When trigonal Cd5HgSe4Te2 (#156) is calculated with r2SCAN, the atomic volume is 31.0 Å³ per atom.
We ran BEEF-vdW on hexagonal WRuSi2 (#187) and found that its atomic volume is 14.6 Å³ per atom.
We ran HSE12s on Ca3Al2Te6 (R3) and found that its calculated lowest direct bandgap is 1.440 eV.
When cubic CrIr3 (#221) (ε_[111] = +2%, uniaxial) is calculated with r2SCAN (remark: without LO-TO splitting), the highest phonon wavenumber at q = 0 (without LO–TO splitting) is 201 1/cm.
When tetragonal ordered In0.4Ga0.6N (#119) is calculated with r2SCAN, the atomic volume is 12.9 Å³ per atom.
We ran LDA on trigonal SrIrRhO6 (#149) (remark: doubtful) and found that its wavenumber of the lowest-lying optical phonon at the Brillouin zone centre (negative if imaginary) is 106.0 1/cm.
When Zn2PBr (P-4m2) is calculated with r2SCAN, the directionally averaged lattice thermal conductivity κL at 300 K is 2.212 W m-1 K-1, the lattice thermal conductivity perpendicular to the c axis at 300 K is 2.700 W m-1 K-1, the phonon thermal conductivity along the c-axis at 300 K is 1.236 W m-1 K-1 and the lattice thermal conductivity (κxx + κyy + κzz)/3 at 300 K with one isotope per element is 2.243 W m-1 K-1.
When monoclinic CoPS4 (#12) is calculated with PBEsol+DMFT, the largest long-lived d-shell local moment in the paramagnetic state is 0.027 μB and the largest instantaneous d-shell magnetic moment is 1.287 μB.
We ran PET-OMAD-S (machine-learned potential) on orthorhombic AgAlSeTe (#24) and found that its K0 is 51 GPa.
When Cd2SSe (I-42d) is calculated with HSE06, the wavenumber of the lowest-lying optical phonon at the Brillouin zone centre (negative if imaginary) is 50.49 1/cm.
When orthorhombic ordered Sb1.5P1.5AsAl (#44) is calculated with LDA, the wavenumber of the lowest-lying optical phonon at the Brillouin zone centre (negative if imaginary) is -45.81 1/cm.
When tetragonal VRuIr6 (#123) is calculated with PBEsol, the C33 is 603.9 GPa, the C44 is 281.3 GPa, the Hill-averaged Poisson ratio is 0.233, the speed of sound (longitudinal, polycrystalline) is 5.888 km s⁻¹, the vt (polycrystal) is 3.475 km s⁻¹ and the Debye characteristic temperature from elastic data is 478.4 K.
When cubic Cd4Se3O (#215) is calculated with r2SCAN, the formation energy is -0.79 eV per atom.
As measured, MgTiO3 (R-3) has a volume of 10.25 Å³/atom (diffraction). When rhombohedral magnesium metatitanate (#155) is calculated with PBEsol+U, the atomic volume is 10.9 Å³ per atom.
We ran r2SCAN on LiIrS2 (R-3m) and found that its one-third of the trace of the high-frequency dielectric tensor is 9.551 and its n∞ (orientational average) is 3.091.
When rhombohedral ordered Mg2NCl0.5I0.5 (#166) is calculated with PET-OMat-S (machine-learned potential), the G_VRH is 43.25 GPa, the Hill-averaged Young's modulus is 108.8 GPa, the C11 is 183.3 GPa, the C12 is 39.77 GPa, the C13 is 27.54 GPa and the C33 is 130.3 GPa.
We ran r2SCAN on tetragonal Sr2Fe2OS2H2 (#139) and found that its net spin moment is 0.89 μB per atom.
When orthorhombic ordered In0.5Al0.5As0.5Sb0.5 (#25) is calculated with B3LYP, the calculated band gap is 0.83 eV.
We ran mBEEF on tetragonal RbMgAgTe2 (#119) and found that its formation energy is -0.91 eV per atom.
We ran PET-MAD-S 1.6 (machine-learned potential) on orthorhombic ordered W1.5Mo0.5Rh (#42) and found that its K0 is 267 GPa.
When Mg6ZnGa (Pm-3) is calculated with HSE06, the wavenumber of the lowest-lying optical phonon at the Brillouin zone centre (negative if imaginary) is 79.53 1/cm.
When cubic PbTaO3 (#221) is calculated with r2SCAN, the atomic volume is 13.3 Å³ per atom.
When Ag2ZnSiS2TeSe (P1) is calculated with r2SCAN, the formation energy is -0.45 eV per atom.
We ran r2SCAN on monoclinic aluminium antimonate (#13) and found that its formation energy is -2.30 eV per atom.